Simulation summary

LuScGa6N8 (C2/m) by r2SCAN -> formation energy -0.59 eV per atom
Li5F3Cl2 (R-3m, No. 166), under 1.5 GPa pressure by PBEsol -> electron effective mass 0.73 electron masses
SnSi4C5 (I-4m2) by GFN1-xTB (tight binding) -> hole mass (harmonic mean over directions) 0.791 m_e
GeGa2Te4 (I-4m2, No. 119) by PBEsol -> density 6.469 g/cm³, mean distance to the nearest neighbour 2.793 Å, lattice constant a 5.738 Å, lattice constant c 11.27 Å, mean distance from the Ga site to its 6 nearest neighbours 2.841 Å
ordered In0.5Ga0.5Sb (P3m1, No. 156) by r²SCAN+rVV10 (remark: without LO-TO splitting) -> highest zone-center phonon 212 cm⁻¹
ordered Sc0.5In0.5N (P4/mmm, No. 123) by PBEsol -> bulk modulus 194 GPa
Cd10SSe8Te (Cm, No. 8) by MS2 -> calculated band gap 0.71 eV
51R-SiC (R3m) by r2SCAN -> electron effective mass 0.47 electron masses; vs measured: SiC (α, wurtzite, P63mc): electron mass 0.6 m_e
Mn2CoNi (Pmmm, No. 47) by r2SCAN -> density of states within about 0.4 eV of the Fermi level 0.861 states/eV per atom, spin polarisation near the Fermi level -43.61 %, largest spin moment on one atom 3.236 μB
cubic strontium titanium oxide by LDA (VWN) -> calculated smallest direct gap 2.095 eV; vs measured: smallest direct gap 3.75 eV (perovskite, ellipsometry)
KScZr2O6 (Amm2, No. 38), under 8 GPa pressure by LDA -> calculated smallest direct gap 3.758 eV
Ni2Fe2N (P4/mmm) by MACE-MPA-0 (machine-learned potential) (remark: without LO-TO splitting) -> highest zone-center phonon 571 cm⁻¹
Pt3PdSi4 (Pm, No. 6) by PET-OMat-S (machine-learned potential) (remark: without LO-TO splitting) -> highest zone-center phonon 401 cm⁻¹
Sc2TaNbN4 (P3m1, No. 156) by PBE -> lattice constant a 3.088 Å, lattice constant c 21.24 Å, density 7.949 g/cm³, mean distance to the nearest neighbour 2.206 Å, shortest distance from Nb to its first shell of neighbours 2.143 Å, longest distance from Nb to its first shell of neighbours 2.274 Å
BaSrCrBiSe6 (F-43m) by SCAN -> density of states within about 0.2 eV of the Fermi level 0.666 states/eV per atom, spin polarisation near the Fermi level 3.68 %, largest spin moment on one atom 2.929 μB
BaRh2Ge2 (I4/mmm, No. 139) by PBEsol -> volume 20.4 Å³ per atom